At the DFT (LDA) level, NdSn2Pb [P4/mmm] shows an electronic DOS in a window of about ±0.2 eV centered on the Fermi energy of 3.865 states/eV per atom, a spin polarization P close to the Fermi level of 86.71 % and a largest local magnetic moment (spin contribution) of 3.376 Bohr magnetons.

At the rSCAN level, ordered InSe0.75S0.25 [P3m1] shows a calculated E_gap of 0.77 eV.

At the rev-vdW-DF2 level, HSi [P-3m1] (biaxially strained by -1% in the (0001) plane) shows an E_strain of 1.497 meV atom⁻¹ and an average in-plane normal stress (+ tensile, − compressive) of -1.427 GPa.

At the DFT-PBEsol level, ordered Mg0.5Zn0.5GeO3 [R3] (+1.6% strain applied along the [0001] axis) shows a mean atomic volume of 10.0 A^3/atom.

According to DFT-PBEsol, Fe12PdPt3 [I4/mmm] (-1% strain applied along the [001] axis) has an electronic DOS in a window of about ±0.4 eV centered on the Fermi energy of 1.182 states/eV per atom, a spin polarization P close to the Fermi level of -31.22 %, a largest local magnetic moment (spin contribution) of 2.637 Bohr magnetons, an E_strain of 0.203 meV atom⁻¹ and a uniaxial stress (tension positive) of -0.645 GPa.

At the DFT-PBEsol level, lithium chromium oxide (LiCrO2) [C2/m] shows a mean atomic volume of 8.5 A^3/atom. As measured, LiCrO2 (R-3m) has a volume of 8.76 Å³/atom (diffraction).

At the DFT-PBE level, a two-dimensional (2D) nanosheet of ordered Mo0.5W0.5S2 shows an E_vac − E_CBM of 4.10 eV.

At the GW (G0W0@PBE) level, ordered Hf0.5Zr0.5O2 [P-4m2] (biaxially strained by +3% in the (100) plane) shows a calculated minimum direct energy gap of 5.900 eV.

At the HSE06@PBE level, AsBrIn2 [P-6m2] (remark: doubtful: the step to a band edge, which was taken from another method's bands, may not hold here) shows a calculated minimum direct energy gap of 0.632 eV.

At the DFT-PBE level, a two-dimensional (2D) nanosheet of manganese(II) iodide (MnI2) (uniaxially strained by +2% along a shortest lattice vector, transverse dimensions unchanged) shows an ionization potential of 5.40 eV.

At the DFT-PBEsol level, chalcopyrite silver gallium telluride shows a bulk modulus B of 49 GPa. As measured, it has a bulk modulus of 41.21 GPa (powder).

According to DFT-r2SCAN, Pt3Ni3Si2 [Pmmm] has an electronic DOS in a window of about ±0.2 eV centered on the Fermi energy of 0.433 states/eV per atom.

At the DFT-PBEsol level, As5Nb6P [C2] (biaxially strained by +2% in the (001) plane) shows a largest As–ligand distance in the first coordination shell of 2.676 Å and an εzz (z normal to the (001) plane) of -0.798 %.

According to DFT (LDA), a two-dimensional (2D) nanosheet of lithium tetraiodoaluminate (LiAlI4) has an average nearest-neighbour interatomic distance of 2.737 Å, a distance between the outermost atomic planes of 3.230 Å, a lattice parameter a of 3.974 Å, a unit-cell edge length b of 6.917 Å and an average distance from the Al site to its 6 nearest neighbors of 2.750 Å.

According to DFT-PBEsol, FeNi2Pt [Pmma] (biaxially strained by -1.5% in the (100) plane) has a lattice parameter a of 5.301 Å, a unit-cell edge length b of 3.490 Å, a c-axis length of 5.084 Å, a ρ_calc of 13.01 g cm⁻³, an average nearest-neighbour interatomic distance of 2.435 Å and a shortest bond length from Pt to its first coordination sphere of 2.542 Å.

At the DFT-PBE level, a two-dimensional (2D) nanosheet of PtS2SnTe2 (remark: doubtful: the gap is so narrow that the bands may be crossed or inverted) shows a calculated E_gap of 0.13 eV.

According to DFT-PBE, Na2O3S3V2 [R3] (constrained to the Na2Ta2O3S3 lattice) has an average nearest-neighbour interatomic distance of 2.295 Å and an average distance from the V site to its first coordination shell of 2.106 Å.

At the DFT (LDA) level, CoPt [Pm-3m] shows a magnetic moment per atom of 1.02 μB/atom. In experiments on CoPt (L1_0, P4/mmm), the saturation moment per atom is 0.95 μB (sample only partially ordered, neutron diffraction).

According to DFT-PBEsol, a two-dimensional (2D) nanosheet of lead selenide (PbSe) (+1% in-plane uniaxial strain perpendicular to the shortest lattice vector, other dimensions fixed) has an electron band mass of 0.12 m_e.

According to HSE06@PBE, ordered Mg0.5Cd0.5S0.25Se0.25Te0.5 [Pmm2] (under biaxial strain of +1% in the (001) plane, other dimensions fixed) has a calculated E_gap of 1.84 eV.

At the DFT-r2SCAN level, AlN2Y [I41/amd] shows a calculated minimum direct energy gap of 1.583 eV.

At the AM05 level, AgAlPtRh [Pmmm] shows a formation energy from the elements of -0.40 eV atom⁻¹.

According to DFT-PBE, Ti2HfCN2 [Immm] (at 4 GPa) has a mean atomic volume of 10.4 A^3/atom.

At the DFT-PBEsol level, barium sulfide (BaS) [Fm-3m] (constrained to the PbS lattice) (remark: without LO-TO splitting) shows a highest optical phonon frequency at Γ of 214 cm^-1. Experimentally, unstrained BaS (NaCl type, Fm-3m) has a zone-centre TO phonon of 158 cm⁻¹.

At the DFT-PBE level, ScTlZn [P63/mmc] shows an electronic DOS in a window of about ±0.2 eV centered on the Fermi energy of 0.777 states/eV per atom.

At the DFT (LDA) level, C6Si5V [P3m1] (AFM stacking of FM (10-10) layers) shows a magnetic moment per atom of 0.00 μB/atom.

At the DFT (LDA) level, C2GePb [R3m] shows a mean atomic volume of 14.5 A^3/atom.

At the DFT-PBE level, CGe2O6 [C222] (under 7.5 GPa) shows a mean atomic volume of 12.6 A^3/atom.

According to PET-MAD-S 1.6 (machine-learned potential), Ge5SnN8 [Pm] has a min. optical phonon freq. at Γ (imag. as negative) of 83.28 cm^-1.

According to PET-OMat-S (machine-learned potential), AgBi2Cu2Ni3 [Pmm2] has a min. optical phonon freq. at Γ (imag. as negative) of 32.02 cm^-1.

At the DFT (LDA) level, rock-salt VH [Fm-3m] shows a mean atomic volume of 7.3 A^3/atom.

At the DFT (LDA) level, ordered WS0.25Se1.75 [P3m1] (-1% strain applied along the [11-20] axis) (remark: doubtful) shows an electron band mass of 0.47 m_e.